First-principles data

According to HSEsol, B1 RbCl has a calculated energy gap of 6.25 eV. Measurements on it find a band gap of 8.2 eV (NaCl type).
According to GGA-PBE, a (110) slab of OsRhAl2 intermetallic (Fm-3m) (d_slab = 12.7 Å) has a calculated energy gap of 0.00 eV.
According to r²SCAN, Cu3Au-type Pt3Zn has a calculated energy gap of 0.00 eV.
According to PBEsol+D3(BJ), zinc oxide (ZnO) (F-43m) has a calculated energy gap of 0.82 eV. Measurements on ZnO (F-43m) find a band gap of 3.27 eV (zinc blende).
According to LDA, a (110) slab of NaIn intermetallic (Pm-3m) (d_slab = 8.0 Å) has a calculated energy gap of 0.00 eV.
According to vdW-DF-C09, a sheet of LaZrBr2 (R3m) (1 layer) has a calculated energy gap of 0.00 eV.
According to GGA-PBEsol, a (110) slab of ordered Hf0.5Zr0.5O2 (I41/a) (d_slab = 3.6 Å) has a calculated energy gap of 3.65 eV.
According to GGA-PBEsol, a (100) slab of AgCuAs2S2 (Pmn21) (d_slab = 7.6 Å) has a calculated energy gap of 0.00 eV.
At the PBE0@PBE level, a free-standing 2D crystal of cadmium chloride (CdCl2) (P-4m2) (layer count 1) shows a calculated energy gap of 5.88 eV. In the lab, bulk CdCl2 (R-3m) shows a band gap of 6.4 eV (single crystal, near-normal-incidence reflectance).
At the HSE06@PBE level, silver thallium selenide (AgTlSe) (Pnma) shows a calculated energy gap of 1.11 eV.
According to HSE06@PBE, a free-standing 2D crystal of ordered MgBr0.5Cl1.5 has a calculated energy gap of 4.89 eV.
At the HSE06@PBE level, a (100) slab of cassiterite (SnO2) (d_slab = 7.2 Å) shows a calculated energy gap of 2.86 eV. As measured, SnO2 (P42/mnm) has a band gap of 3.7 eV (n-type).
At the r²SCAN level, a (010) slab of strontium phosphide (Sr3P4) (Fdd2) (d_slab = 8.6 Å) shows a calculated energy gap of 1.26 eV.
At the HSE06 level, strontium indium sulfide (SrIn2S4) (Cccm) shows a calculated energy gap of 3.18 eV.
According to GGA-PBE, hafnium vanadium nitride (Hf3VN4) (Cmmm) has a calculated energy gap of 0.00 eV.
According to r²SCAN, the (10-10) surface of LiCaP (P-62m) (6.0 Å film) has a calculated energy gap of 1.02 eV.
At the HSE06@PBE level, SiO2 (C2221) shows a calculated energy gap of 7.52 eV. In experiments on SiO2 (amorphous), the band gap is 8.9 eV (approximate).
According to HSE06@PBE, the (110) surface of SnSiO4 (C2221) (10.2 Å film) has a calculated energy gap of 4.34 eV.
At the HSE06@PBE level, zinc blende AlN shows a calculated energy gap of 4.61 eV. When AlN (F-43m) is measured, the band gap is 5.34 eV (zincblende).
According to HSE06@PBE, a (100) slab of ordered Sn0.25Si0.75 (P2/m) (H-terminated 11.4 Å slab) has a calculated energy gap of 1.15 eV.
At the HSE06 level, a (001) slab of manganese tungsten oxide (MnWO4) (P2/c) (d_slab = 5.0 Å) shows a calculated energy gap of 4.06 eV.
At the BLYP level, a free-standing 2D crystal of In3Sb3Se2STe6 shows a calculated energy gap of 0.57 eV.
According to HSE06, a (110) slab of yttrium scandium nitride (YSc2N3) (I4/mmm) (d_slab = 4.6 Å) has a calculated energy gap of 1.41 eV.
According to optB88-vdW, ordered Ge0.5Si0.5O2 (Cmmm) has a calculated energy gap of 2.90 eV.
According to vdW-DF-cx, a free-standing 2D crystal of MoSSe (P-3m1) (layer count 1) has a calculated energy gap of 1.49 eV. In experiments on MoSSe (Janus 1H monolayer, P3m1), the optical gap is 1.75 eV (monolayer, 77 K, photoluminescence).
According to HSE06, a (001) slab of lithium aluminum oxide (LiAlO2) (P41212) (d_slab = 6.3 Å) has a calculated energy gap of 5.47 eV.
According to r²SCAN, a (100) slab of titanium platinum germanide (TiPtGe2) (Pmn21) (d_slab = 5.5 Å) has a calculated energy gap of 0.00 eV.
At the GW (G0W0@PBE) level, cesium silver chloride (CsAgCl2) (P4/nmm) shows a calculated energy gap of 4.04 eV. When CsAgCl2 (Cmcm) is measured, the optical gap is 4.38 eV (powder, indirect, microcrystals grown with NaCl additive (Na/Ag = 0.5), Tauc plot).
At the PBE+D3 level, the (001) surface of cubic RbBH4 (F-43m) (10.4 Å film) shows a calculated energy gap of 5.61 eV.
At the HSE06@PBE level, a free-standing 2D crystal of AsSbSe2Te (R3m) (N = 2 layers) shows a calculated energy gap of 0.73 eV.
According to GGA-PBEsol, the (110) surface of L10 CuNi (P4/mmm) (8.7 Å film) has a calculated energy gap of 0.00 eV.
At the HSE03 level, a free-standing 2D crystal of SnPtSSe3 shows a calculated energy gap of 1.37 eV.